Calculations on Li$_{2}$CdSiS$_{4}$ (I$\bar{4}$2m) with HSEsol yield a calculated minimum direct band gap of 3.99 eV and a crystallographic density D$_{x}$ of 2.93 g/cm3. Measurements on Li2CdSiS4 (orthorhombic, Pmn21) find a band gap of 3.76 eV and a density of 2.88 g/cm³ (X-ray density).
Calculations on CsFeSbI$_{7}$ (R3m) with PBE yield a largest local moment of 3.49 Bohr magnetons, a volume magnetization μ$_{0M}$ of 0.00 T and an energy of the lowest non-ferromagnetic order relative to the ferromagnetic state of -9 meV per magnetic atom.
Calculations on Sr$_{2}$Lu$_{2}$Hg$_{3}$O$_{8}$ (R$\bar{3}$m) with HSE06 yield a calculated E$_{gap}$ of 3.71 eV.
With r2SCAN, we obtain for Mn$_{5}$O$_{8}$ (R$\bar{3}$m) a crystallographic density D$_{x}$ of 4.97 g/cm3 and an energy relative to competing phases of 9 meV per atom. In the lab, Mn5O8 (phase not stated) shows a density of 4.85 g/cm³ (293 K).
With HSEsol, we obtain for Cs$_{3}$SbS$_{3}$ (R3c) a calculated minimum direct band gap of 3.41 eV, a calculated E$_{g}$ (with SOC) of 3.31 eV, a crystallographic density D$_{x}$ of 3.83 g/cm3 and an energy relative to competing phases of 15 meV per atom.
Calculations on Tl$_{3}$TaS$_{4}$ (Pmn2$_{1}$) with PBE yield a magnetic moment per atom of 0.00 μB per atom.
Calculations on ordered CdI$_{1.6}$Br$_{0.4}$ (I$\bar{4}$) with PBE yield an atomic volume of 65.9 Å³ per atom.
Calculations on Cs$_{2}$Mo$_{6}$O$_{19}$ (Fm$\bar{3}$m) with r2SCAN yield an atomic volume of 17.1 Å³ per atom.
With r²SCAN+U, we obtain for Li$_{3}$CrF$_{6}$ (P$\bar{3}$1m) a crystallographic density D$_{x}$ of 2.74 g/cm3 and an energy relative to competing phases of 92 meV per atom.
With r2SCAN, we obtain for BaCaRhH5 (P4/nmm) a magnetic moment per atom of 0.00 μB per atom.
Calculations on EuZnSn (Imm2) with r²SCAN+rVV10 yield an enthalpy of formation of -0.60 eV atom⁻¹.
With r2SCAN, we obtain for PbHgF$_{8}$ (P4/mbm) a calculated E$_{gap}$ of 2.01 eV.
With r²SCAN+U, we obtain for yttrium chromate(VI) (C2) a crystallographic density D$_{x}$ of 3.03 g/cm3 and an energy relative to competing phases of 33 meV per atom.
With HSEsol, we obtain for Cs$_{2}$PdBr$_{2}$Cl$_{3}$ (I4/mmm) a calculated minimum direct band gap of 1.20 eV, a crystallographic density D$_{x}$ of 3.91 g/cm3 and an energy relative to competing phases of 15 meV per atom.
With r2SCAN, we obtain for NaCuS (Fddd) a magnetic moment per atom of 0.00 μB per atom.
Calculations on Cs$_{2}$BaPa$_{2}$O$_{7}$ (I4/mmm) with an optimally tuned hybrid (PBE-based) yield a tuned short-range Fock exchange fraction α of 24.1 % and a ⟨r²⟩ − ⟨r⟩² of the Wannier function used for tuning of 1.79 Å².
With r2SCAN, we obtain for Th$_{2}$Sn (I4/mcm) an atomic volume of 31.3 Å³ per atom.
With r2SCAN, we obtain for Th$_{2}$Cu$_{2}$ZnGe (P$\bar{6}$m2) an enthalpy of formation of -0.41 eV atom⁻¹.
With r²SCAN+U, we obtain for CrTcF$_{6}$ (I4/mmm) an atomic volume of 16.1 Å³ per atom.
Calculations on Cs$_{2}$TlSrBr$_{5}$ (I4/mcm) with r2SCAN yield an atomic volume of 41.2 Å³ per atom.
With HSE06, we obtain for BaSmFe$_{2}$O$_{5}$ (P4/mmm) (remark: 4f levels left out) a calculated minimum direct band gap of 1.68 eV.
With r2SCAN, we obtain for Mn$_{4}$FePt$_{5}$ (P4/mmm) a crystallographic density D$_{x}$ of 14.27 g/cm3, an energy relative to competing phases of 8 meV per atom, a cohesive energy of 5.27 eV atom⁻¹ and a Fermi-level density of states of 0.30 per eV per atom.
With PBE, we obtain for potassium difluorophosphate (P2$_{1}$/m) a crystallographic density D$_{x}$ of 2.14 g/cm3, an energy relative to competing phases of -3 meV per atom and a cohesive energy of 4.65 eV atom⁻¹.
Calculations on BiSb$_{3}$Te$_{6}$ (R3m) with r²SCAN+rVV10 yield an elastic shear modulus of 20 GPa and a modulus of elasticity of 49 GPa. In experiments on BiSb3Te6 (alloy, R-3m), the Young's modulus is 52 GPa (ultrasonic pulse-echo). In experiments on Bi0.5Sb1.5Te3 (alloy, R-3m), the shear modulus is 21.1 GPa (initial sample before powdering, 4 mass% excess Te, ultrasonic).
With r2SCAN, we obtain for BaPt$_{5}$Ge$_{3}$ (Cmcm) an enthalpy of formation of -0.68 eV atom⁻¹.
With r2SCAN, we obtain for NaOsO$_{3}$ (R$\bar{3}$c) a largest local moment of 1.02 Bohr magnetons, a volume magnetization μ$_{0M}$ of 0.00 T and an energy of the lowest non-ferromagnetic order relative to the ferromagnetic state of -213.3 meV per magnetic atom. When NaOsO3 (Pnma) is measured, the ordered moment is 1 μB (for Os, by neutrons and x-rays).
Calculations on barium ferrate (Pnma) with r²SCAN+U yield an enthalpy of formation of -1.72 eV atom⁻¹.
With r2SCAN, we obtain for MgNi$_{8}$ (I4/mmm) an enthalpy of formation of 0.01 eV atom⁻¹.
Calculations on CsMn$_{2}$AsTe (I4mm) with r²SCAN+rVV10 yield a crystallographic density D$_{x}$ of 5.16 g/cm3, an energy relative to competing phases of -15 meV per atom and a cohesive energy of 3.45 eV atom⁻¹.
With r2SCAN, we obtain for LuNiPb (Pnma) an atomic volume of 20.1 Å³ per atom.
Calculations on TiMoBr$_{2}$Cl$_{4}$ (P2/c) with PBEsol+DMFT at 600 K, paramagnetic yield a largest instantaneous local magnetic moment along one axis from DMFT of 3.03 Bohr magnetons, a maximum single-axis long-lived local moment of the paramagnetic phase from DMFT of 2.8 Bohr magnetons and a DMFT band gap in the paramagnetic phase of 0.9 eV.
With HSE06, we obtain for ZnMoN$_{2}$ (P6$_{3}$/mmc) a calculated E$_{gap}$ of 0.98 eV.